Calculated properties

Compound  Symmetry  Case  Theory  Remark  Result  experiment
Nb6MoSn  Pm-3  neutral Nb vacancy, 32-atom cell, from the pure elements  r2SCAN+D3(BJ)  -  formation enthalpy 3.49 eV  -
LaCu4AsP2  P4/nmm, tetragonal  -  HISS  -  DOS within ~0.4 eV of EF 0.117 states/eV per atom  -
HfTiPt2Se8  C2  sheet, 2 layers  GGA-PBEsol  doubtful: the cells may differ in a second way, such as a distortion that only some of them made, so their differences needn't come from the stated change  E_vac − E_VBM 5.45 eV  -
MnCo4Ni2  Cm, monoclinic  -  r²SCAN  -  net magnetization 1.75 Bohr magnetons per atom  -
AgCu2(110) slab  I4/mmm, tetragonal  9.6 Å film  WC  -  DOS within ~0.2 eV of EF 0.268 states/eV per atom  -
MoN  P3m1  Cd substituting for Mo, 1 in 18  GGA-PBEsol  -  DOS within ~0.4 eV of EF 0.503 states/eV per atom  -
Sc2PdCu2(101) slab  I4/mmm, tetragonal  9.6 Å film  LDA  -  DOS within ~0.2 eV of EF 0.693 states/eV per atom  -
LaY3As4  Cmmm, orthorhombic  neutral missing Y atom (site 1 of 2), 48-atom cell  r²SCAN  -  average outward breathing displacement of the defect's nearest neighbours 0.035 Å; maximum host-atom displacement Δr_max 0.070 Å  -
chalcopyrite MgSiAs2  I-42d  Sn substituting for As, 3.12% Sn  WC  -  total spin magnetic moment of the cell 1 μB; largest local magnetic moment (spin contribution) 0.419 μB  -
CaMg2PAs  P3m1, trigonal  -  HSE  -  volume 22.4 Å³ per atom  -
TaRu3Al2  P4/mmm  (110) surface, 8.7 Å film  LDA  doubtful: it includes the strain energy of another functional's geometry  E_surf 2.79 J/m²  -
Sc2Au2Zn3  C2/m, monoclinic  neutral missing Sc atom, 28-atom cell, from the pure elements  r2SCAN+SOC  doubtful: it includes the strain energy of another functional's geometry  formation enthalpy 2.93 eV  -
MgTa2O6 (magnesium tantalate)  P42/mnm, tetragonal  -  HSE  -  computed largest Eg near the Fermi energy 4.458 eV; computed electronic gap between occupied and empty levels 4.458 eV  band gap 4.28 eV (absorption edge in optical transmission)
ScAlTa2O8(010) slab  Cmmm, orthorhombic  10.1 Å film  r²SCAN  -  E_vac − E_CBM 4.67 eV  -
Cu2GeSe3  Cmc21  (100) surface, 11.7 Å film  HSE  -  computed band gap Eg 1.37 eV  bulk Cu2GeSe3 (monoclinic): band gap 0.78 eV
WPt2Ni(100) slab  I4/mmm, tetragonal  3.8 Å film  HSE  -  DOS within ~0.2 eV of EF 0.922 states/eV per atom  -
Co4Pt2Cu(11-20) slab  R-3m, rhombohedral  6.5 Å film  GGA-PBEsol  -  net magnetization 1.16 Bohr magnetons per atom  -
Cu2VS4  P-42m, tetragonal  -  LDA  -  volume 19.2 Å³ per atom  -
Mg2Zr2Ti(110) slab  I4/mmm, tetragonal  8.5 Å film  SCAN+rVV10  -  DOS within ~0.2 eV of EF 1.163 states/eV per atom  -
PtSe  Fm-3m  -  BEEF-vdW  -  Poisson's ratio (Voigt–Reuss–Hill average) 0.379; longitudinal wave speed cL in a polycrystal 3.618 km s⁻¹; speed of sound (shear waves, polycrystal) 1.595 km s⁻¹; θD from the mean sound velocity 201.0 K  -
TiNbCN  C2/m, monoclinic  W dopant on a Ti site (next to 5 C and 1 N), 1 in 12  HSE  -  DOS within ~0.4 eV of EF 0.307 states/eV per atom  -
MoSTe  P3m1, trigonal  neutral H interstitial defect, 36-atom cell  BEEF-vdW  doubtful: the moment doesn't fit the electron count, so bands are partly filled on this k-mesh  total spin magnetic moment of the cell 0.832 μB; largest local magnetic moment (spin contribution) 0.194 μB  -
Rh2Ni3  Immm, orthorhombic  -  GGA-PBEsol  -  DOS within ~0.2 eV of EF 1.913 states/eV per atom; electron spin polarization in an energy window around EF -2.41 %; modulus of rigidity (Hill average) 101.5 GPa; Young's modulus (Voigt–Reuss–Hill average) 263.8 GPa; largest local magnetic moment (spin contribution) 0.409 μB; Poisson's ratio (Voigt–Reuss–Hill average) 0.300  -
CaAg2IrF8  P2/m, monoclinic  -  HSE12s  -  largest local magnetic moment (spin contribution) 0.664 μB  -
TiTa5Pt2  P-4m2, tetragonal  -  EAM (force field)  -  modulus of rigidity (Hill average) 45.94 GPa; Young's modulus (Voigt–Reuss–Hill average) 126.2 GPa; C11 289.0 GPa; C12 105.7 GPa; C13 106.3 GPa; C33 286.8 GPa  -
CoPtNi2(100) slab  I4/mmm, tetragonal  7.2 Å film  optB88-vdW  doubtful: it includes the strain energy of another functional's geometry  E_surf 2.48 J/m²  -
Cs4RbCuO2Se  P4/mmm  K substituting for Rb, 1 in 4  r2SCAN+D3(BJ)-ATM  doubtful: it includes the strain energy of another functional's geometry  ΔE_sub 0.02 eV  -
Ba6PtS5  C2/m, monoclinic  Cl dopant on a S site (site 3 of 3), 1 in 15  rMS-RPBEl  doubtful: it includes the strain energy of another functional's geometry  ΔE_sub 0.43 eV  -
BaPtGa  P213, cubic  -  HISS  -  DOS within ~0.4 eV of EF 0.505 states/eV per atom  -
VSnS4  P21/c, monoclinic  neutral S antisite on the vanadium site, 24-atom cell  HSE  -  DOS within ~0.4 eV of EF 0.207 states/eV per atom; electron spin polarization in an energy window around EF 17.12 %; total spin magnetic moment of the cell 2.958 μB; largest local magnetic moment (spin contribution) 1.611 μB  -
K2NaGaAs2  -  slab model of the (010) surface, about 7 Å thick  vdW-DF-cx  -  E_vac − E_CBM 0.67 eV  -
CaMg8Rh4  C2/m, monoclinic  neutral missing Mg atom (next to 6 Mg and 4 Rh), 26-atom cell, from the pure elements  r²SCAN  -  formation enthalpy 1.84 eV  -